Computed values

- CsCl-type CuPd: EAM (force field) volume per atom 13.7 Å^3/atom [observed: volume 13.34 Å³/atom (diffraction)]